Computed values

Q: What does r2SCAN give for the (001) surface of KThPt2 in Pmmn?
A: The surface energy σ is 0.13 J/m2.

Q: What does PBEsol give for Rh3 Te8 in P2/m?
A: The formation enthalpy is -0.33 eV per atom.

Q: What does r2SCAN give for In1 Li1 Mg2 in Fm-3m?
A: The V/N is 20.5 Å3/atom.

Q: What does HSE06 give for Cs9 I3 Sb2 in P-3m1?
A: The calculated direct gap E_g^dir is 0.33 eV.

Q: What does r2SCAN+rVV10 give for As1 B2 Mo4 V1 in I4/mcm?
A: The formation enthalpy is -0.47 eV per atom.

Q: What does r2SCAN+rVV10 give for Be3 Po2 Te2 Zn1 in C2?
A: The net magnetic moment μ is 0.00 μB/atom.

Task: estimate the r2SCAN result for Be1 Cl4 Tl2 in Pnma.
Answer: ρ_calc 4.99 g/cm^3, ΔE vs. competing phases -14 meV atom⁻¹ and cohesion energy 3.32 eV per atom

Q: What does PBE give for the (11-21) surface of BaRh3B2 in P6/mmm?
A: The surface energy σ is 1.05 J/m2.

Task: estimate the r2SCAN+rVV10 result for Ca3 N1 Pt1 in Pm-3m.
Answer: net magnetic moment μ 0.00 μB/atom

Q: What does HSE (33% exact exchange) defect energies in mass action give for beryllium-doped GaP with a dopant concentration of 10^17.05 cm⁻³, annealed at 500 °C after growth at 700 °C, an anion share of 0.45 and a hydrogen partial pressure of 10^−2 bar?
A: The log10 p (cm^-3) is 17.03 and the supersaturation Δμ is -0.612 eV.

When Li2 O6 Sn1 Te1 (Pnn2) is measured, the band gap is 4.0 eV.
Q: What does HSE06 give for Li2 O6 Sn1 Te1 in Pnn2?
A: The calculated direct gap E_g^dir is 4.28 eV.

Task: estimate the r2SCAN result for Ge3 Ni1 Tm1(100) in Cmmm (spin-paired calculation).
Answer: surface energy σ 1.15 J/m2